{"formula": "SiC", "sg": "P3m1", "xc": "GFN1-xTB (tight binding)", "density of states within about 0.2 eV of the Fermi level [states/eV per atom]": 0.198}
{"formula": "V2TaMoS8", "sg": "P-6m2", "case": "+0.75% equibiaxial strain in (0001)", "xc": "PBE+D3(BJ)", "strain normal to the (0001) plane [%]": -0.297}
{"formula": "ZrMoN2", "sg": "P-6m2", "case": "-0.5% equibiaxial strain in (0001)", "xc": "PET-OMAD-S (machine-learned potential)", "energy relative to the unstrained cell [meV/atom]": 1.036, "mean in-plane stress, positive in tension [GPa]": -2.682}
{"formula": "SnGeTi2O8", "sg": "Pmmm", "case": "-0.8% [001] uniaxial strain", "xc": "PBEsol", "hole mass (harmonic mean over directions) [m_e]": 1.623, "energy relative to the unstrained cell [meV/atom]": 0.896, "uniaxial stress, positive in tension [GPa]": -3.310}
{"formula": "Ga2Al2NP3", "sg": "Pm", "xc": "HSE06+D3(BJ)", "remark": "doubtful: it includes the strain energy of another functional's geometry", "energy relative to the C2 order [meV/atom]": 0.848}
{"formula": "WMoS2Se2", "sg": "P-6m2", "case": "(0001) in-plane biaxial strain of +3%, no out-of-plane cell relaxation", "xc": "PBE+D3(BJ)", "remark": "doubtful: the gap is so narrow that the bands may be crossed or inverted", "theoretical smallest direct gap [eV]": 0.338, "experiment": "WMoS2Se2 (alloy, P63/mmc): optical gap = 1.74 eV (nanostructure, UV-Vis absorbance)"}
{"formula": "TlBGaAl2As5", "sg": "R3m", "xc": "PBE", "remark": "doubtful: it includes the strain energy of another functional's geometry", "formation energy [eV/atom]": -0.04}
{"formula": "ZrNb2RuSi4", "sg": "Pm", "xc": "PBE", "remark": "doubtful: it includes the strain energy of another functional's geometry", "formation energy [eV/atom]": -0.57}